Computed values

* ZnNiCaGe<sub>2</sub> in #119: DFT (r2SCAN) shear modulus μ 42.9 GPa, Young's modulus 111 GPa, Poisson coefficient 0.29, density ρ 5.93 g cm⁻³, bulk modulus under hydrostatic loading 86.4 GPa, A<sub>U</sub> 0.26
* AuCuRhLa<sub>2</sub> in #11: DFT (r2SCAN) shear modulus μ 13.8 GPa, Young's modulus 38.8 GPa, Poisson coefficient 0.40, density ρ 9.18 g cm⁻³, bulk modulus under hydrostatic loading 66.1 GPa, A<sub>U</sub> 3.1
* RhNbGe in #62: DFT (r2SCAN) shear modulus μ 98.8 GPa, Young's modulus 258 GPa, Poisson coefficient 0.31, density ρ 9.66 g cm⁻³, bulk modulus under hydrostatic loading 221 GPa, A<sub>U</sub> 0.30
* SnIn<sub>2</sub>La<sub>9</sub> in #123: DFT (r2SCAN) shear modulus μ 23.7 GPa, Young's modulus 58.8 GPa, Poisson coefficient 0.24, density ρ 6.79 g cm⁻³, bulk modulus under hydrostatic loading 37.9 GPa, A<sub>U</sub> 0.26
* Al<sub>3</sub>Ag<sub>2</sub>Y in #191: DFT (r2SCAN) shear modulus μ 62.1 GPa, Young's modulus 154 GPa, Poisson coefficient 0.24, density ρ 5.72 g cm⁻³, bulk modulus under hydrostatic loading 98.4 GPa, A<sub>U</sub> 0.01
* ordered Ba<sub>2</sub>Ge<sub>0.5</sub>Si<sub>0.5</sub> in #166: DFT (r2SCAN) shear modulus μ 11.8 GPa, Young's modulus 30.2 GPa, Poisson coefficient 0.27, density ρ 4.21 g cm⁻³, bulk modulus under hydrostatic loading 22.3 GPa, A<sub>U</sub> 1.2
* Ni<sub>4</sub>Ti<sub>2</sub>HfAs<sub>4</sub> in #6: DFT (r2SCAN) shear modulus μ 70.8 GPa, Young's modulus 184 GPa, Poisson coefficient 0.30, density ρ 8.15 g cm⁻³, bulk modulus under hydrostatic loading 151 GPa, A<sub>U</sub> 0.09
* Al<sub>2</sub>ZnAu<sub>4</sub>Y in #166: DFT (r2SCAN) shear modulus μ 34.0 GPa, Young's modulus 92.7 GPa, Poisson coefficient 0.36, density ρ 11.4 g cm⁻³, bulk modulus under hydrostatic loading 108 GPa, A<sub>U</sub> 1.6
* VO<sub>2</sub> in #15: r²SCAN+U shear modulus μ 58.4 GPa, Young's modulus 147 GPa, Poisson coefficient 0.26, density ρ 3.85 g cm⁻³, bulk modulus under hydrostatic loading 95.7 GPa, A<sub>U</sub> 0.39 [measured: VO2 (P21/c): density = 4.65 g/cm³; VO2 (monoclinic M1, P21/c): bulk modulus = 194 GPa (single crystal, 300 K, single-crystal XRD equation of state)]
* Ga<sub>4</sub>In<sub>3</sub>Ge<sub>2</sub> in #189: DFT (r2SCAN) shear modulus μ 10.7 GPa, Young's modulus 30.2 GPa, Poisson coefficient 0.41, density ρ 6.67 g cm⁻³, bulk modulus under hydrostatic loading 54.4 GPa, A<sub>U</sub> 0.04
* FeCoSe<sub>2</sub> in #115: r²SCAN+rVV10 shear modulus μ 20.1 GPa, Young's modulus 49.1 GPa, Poisson coefficient 0.22, density ρ 5.59 g cm⁻³, bulk modulus under hydrostatic loading 26.3 GPa, A<sub>U</sub> 1.3
* AuNi<sub>6</sub>La<sub>12</sub> in #204: DFT (r2SCAN) shear modulus μ 12.3 GPa, Young's modulus 33.6 GPa, Poisson coefficient 0.37, density ρ 7.15 g cm⁻³, bulk modulus under hydrostatic loading 42.0 GPa, A<sub>U</sub> 0.16
* In<sub>7</sub>Cu<sub>3</sub> in #229: DFT (r2SCAN) shear modulus μ 14.3 GPa, Young's modulus 39.9 GPa, Poisson coefficient 0.40, density ρ 7.89 g cm⁻³, bulk modulus under hydrostatic loading 64.6 GPa, A<sub>U</sub> 0.22
* Mg2NiF6 in P42/mnm: r²SCAN+U shear modulus μ 51.0 GPa, Young's modulus 133 GPa, Poisson coefficient 0.30, density ρ 3.73 g cm⁻³, bulk modulus under hydrostatic loading 111 GPa, A<sub>U</sub> 1.5
* ZnCu<sub>2</sub>Y<sub>2</sub> in #71: DFT (r2SCAN) shear modulus μ 25.4 GPa, Young's modulus 68.8 GPa, Poisson coefficient 0.35, density ρ 6.29 g cm⁻³, bulk modulus under hydrostatic loading 78.5 GPa, A<sub>U</sub> 0.98
* Ni<sub>4</sub>ScP<sub>2</sub> in #136: DFT (r2SCAN) shear modulus μ 80.7 GPa, Young's modulus 213 GPa, Poisson coefficient 0.32, density ρ 6.75 g cm⁻³, bulk modulus under hydrostatic loading 193 GPa, A<sub>U</sub> 0.20